Simulation summary

| Crystal | Symmetry | System | Method | Remark | Result | observed |
|---|---|---|---|---|---|---|
| Ta2ZrTiO8 | Pmm2 | - | MACE-MPA-0 (machine-learned potential) | without LO-TO splitting | maximum zone-center phonon frequency (no LO-TO splitting) 630 cm⁻¹ | - |
| WSeS | - | sheet | DFT (PBE) | doubtful | ionization potential (IP) 5.03 eV | - |
| TaSbO$_{5}$ | Cmmm | - | HSE06@PBE | - | computed VBM–CBM gap 1.90 eV | - |
| calcite-type MnCO3 | - | - | r2SCAN meta-GGA | - | magnetization M 0.00 μB/atom | - |
| SnSi11 | P3m1 | - | MACE-MPA-0 (machine-learned potential) | - | Hill shear modulus 43.00 GPa; E$_{Hill}$ 109.4 GPa; elastic modulus C$_{11}$ 136.4 GPa; elastic modulus C$_{12}$ 53.68 GPa; elastic modulus C$_{13}$ 39.34 GPa; elastic modulus C$_{33}$ 184.3 GPa | - |
| β-P$_{4}$S$_{5}$ | - | ε = +1.5% along [001], all other strain components zero | PET-OMAD-S+D3(BJ) (machine-learned potential) | - | strain energy 0.568 meV/atom; uniaxial stress (tension positive) 0.527 GPa | - |
| sphalerite-type CdTe | - | - | BLYP | - | computed VBM–CBM gap 0.30 eV | band gap 1.5 eV (zinc blende) |
| Sc$_{3}$InN$_{4}$ | P$\bar{6}$m2 | - | HSE06 hybrid DFT | - | computed VBM–CBM gap 2.39 eV | - |
| B2 LaIn | - | - | PET-OMat-S (machine-learned potential) | - | K$_{0}$ 47 GPa | - |
| PdCo$_{3}$ | Imm2 | ferromagnetic | DFT (PBEsol) | - | formation enthalpy 0.08 eV/atom | - |
| t-HfO$_{2}$ | - | - | DFT-LDA | - | total energy relative to the CaF₂-type structure -18.17 meV/atom | - |
| GeBi4Te7 | P-3m1 | +2.25% shear strain between [11-20] and [1-100] | rev-vdW-DF2 | - | electron effective mass m* 0.11 m_e | GeBi4Te7 (P-3m1): electron mass 0.27 m_e (298 K, conductivity mass, strongly degenerate n-type, plasma-edge reflectivity) |
| HfAl$_{2}$SrO$_{6}$ | R32 | - | MACE-MPA-0+D3(BJ) (machine-learned potential) | - | frequency of the lowest Γ-point optical mode (negative values denote imaginary frequencies) -231.1 cm⁻¹ | - |
| MnBaSO$_{2}$ | P4/mmm | - | DFT-LDA | - | magnetization M 0.00 μB/atom | - |
| NiPdSi$_{2}$ | Pmn2$_{1}$ | - | DFT (PBE) | - | density of states within about 0.2 eV of the Fermi energy 0.293 states/eV per atom | - |
| Sn$_{2}$GeSi$_{3}$N$_{8}$ | Pm | biaxially strained by +1% in the (001) plane, cell otherwise fixed | HSE06@PBE | - | computed VBM–CBM gap 3.25 eV | - |
| PbZnEr | F$\bar{4}$3m | +1.5% isotropic strain within the (001) plane | SevenNet-l3i5 (machine-learned potential) | not the ground state | strain energy 3.660 meV/atom; average in-plane stress (σ$_{xx}$ + σ$_{yy}$)/2 (tensile > 0) 1.547 GPa | - |
| SnSi$_{2}$ | I4/mmm | - | PET-MAD-S 1.6 (machine-learned potential) | - | average volume per atom 20.0 Å³ per atom | - |
| MoWS$_{2}$Te$_{2}$ | P$\bar{6}$m2 | - | r2SCAN+rVV10 | without LO-TO splitting | maximum zone-center phonon frequency (no LO-TO splitting) 406 cm⁻¹ | - |
| rhombohedral TiBaO$_{3}$ | R3m | -3% strain applied along the [0001] axis | SevenNet-0 (machine-learned potential) | - | average volume per atom 13.2 Å³ per atom | unstrained TiBaO3 (R3m): volume 12.84 Å³/atom (diffraction) |
| dhcp Pd | P63/mmc | +1% biaxial strain in the (0001) plane | PET-OMat-S (machine-learned potential) | - | strain energy 2.264 meV/atom; average in-plane stress (σ$_{xx}$ + σ$_{yy}$)/2 (tensile > 0) 2.285 GPa | - |
| Al$_{3}$CoTaTi | Amm2 | +1.5% isotropic strain within the (010) plane | r2SCAN meta-GGA | - | maximum first-shell bond length around tantalum 3.030 angstrom; lattice strain Δd/d$_{0}$ of the (010) planes -1.446 % | - |
| TiZrBa$_{2}$O$_{6}$ | Fm$\bar{3}$m | -0.8% isotropic strain within the (110) plane | DFT (PBEsol) | doubtful | low-frequency dielectric constant 88.4 | - |
| Cu$_{2}$TiZr | Amm2 | -0.8% isotropic strain within the (100) plane | optB86b-vdW | - | density of states within about 0.2 eV of the Fermi energy 1.206 states/eV per atom; avg. Fermi velocity v$_{F}$ 1.832 10⁵ m/s | - |